First-principles data

When Ni2Al3 (space group No. 166) is calculated with EAM (force field), the mean atomic volume is 13.5 Å3/atom.
When B2 ZnAu is calculated with GGA-PBEsol, the mean atomic volume is 15.2 Å3/atom. As measured, it has a volume of 15.58 Å³/atom (diffraction).
We ran MACE-MPA-0 (machine-learned potential) on CuCo (space group No. 156) and found that its mean atomic volume is 11.4 Å3/atom.
When Ru2Cu3Al5 (space group P4/mmm) is calculated with r2SCAN meta-GGA, the mean atomic volume is 13.1 Å3/atom.
We ran GGA-PBEsol on Co2Pd (space group P-3m1) (-3% biaxial strain in the (0001) plane) and found that its mean atomic volume is 11.5 Å3/atom.
We ran GGA-PBE on Ga2BAs3 (space group No. 156) (at 0.5 GPa) and found that its mean atomic volume is 20.3 Å3/atom.
We ran GGA-PBE on Na2RuO3 (space group C2/m) and found that its mean atomic volume is 11.6 Å3/atom. As measured, Na2RuO3 (C2/c) has a volume of 11.30 Å³/atom (diffraction).
When MgNi2P (space group Pnma) is calculated with r2SCAN meta-GGA, the mean atomic volume is 12.5 Å3/atom.
When Co3Ti3GeSi2 (space group No. 189) (at 12 GPa) is calculated with SevenNet-l3i5 (machine-learned potential), the mean atomic volume is 12.4 Å3/atom.
We ran CHGNet 0.3.0 (machine-learned potential) on ordered Si2.5Ge0.5N4 (space group No. 9) (+1% biaxial strain in the (001) plane) and found that its mean atomic volume is 11.1 Å3/atom.
We ran GGA-PBEsol on α-NiS (-1.2% biaxial strain in the (0001) plane) and found that its mean atomic volume is 12.6 Å3/atom. In experiments on unstrained NiS (P63/mmc), the volume is 13.71 Å³/atom (300 K, diffraction).
We ran r2SCAN meta-GGA on NbTaYLaO8 (space group No. 3) and found that its mean atomic volume is 13.0 Å3/atom.
When FeCo3 (space group P4/mmm) (+1% biaxial strain in the (100) plane) is calculated with GGA-PBE, the mean atomic volume is 11.4 Å3/atom.
When V3MgLi2O8 (space group No. 159) is calculated with PBE+U, the mean atomic volume is 10.5 Å3/atom.
We ran r2SCAN meta-GGA on hcp Ir (space group No. 194) and found that its mean atomic volume is 14.4 Å3/atom. When Ir (Fm-3m) is measured, the volume is 14.15 Å³/atom (diffraction).
When PdPt3Si4 (space group No. 6) (+2.25% biaxial strain in the (010) plane) is calculated with PET-OMAD-S (machine-learned potential), the mean atomic volume is 15.0 Å3/atom.